Calculated properties

In the lab, RuAl (Pm-3m) shows a band gap of 0 eV (metallic, no gap). According to HSE06 hybrid DFT, ruthenium aluminide (space group P4/mmm) has a calculated E_gap of 0.00 eV.
According to GW (G0W0 from r2SCAN), potassium niobate (space group Amm2) has a calculated E_gap of 3.50 eV.
According to HISS, RaSrSeTe (space group R3m) (fixed BaSrSeTe cell) has a calculated E_gap of 2.73 eV.
At the DD-PBE0 level, Sr2AsPS6 (space group R3) shows a calculated E_gap of 3.43 eV.
At the HSE06 hybrid DFT level, LaTiN2 (space group P4/mmm) shows a calculated E_gap of 0.00 eV.
In the lab, Nb (Im-3m) shows a band gap of 0 eV (a metal, no gap). At the HISS level, niobium (space group Fddd) shows a calculated E_gap of 0.00 eV.
At the HSE06 hybrid DFT level, RhPt (space group I41/amd) shows a calculated E_gap of 0.00 eV.
According to HSE06 hybrid DFT, CaZnPb (space group P63mc) (at 0.5 GPa) has a calculated E_gap of 0.00 eV.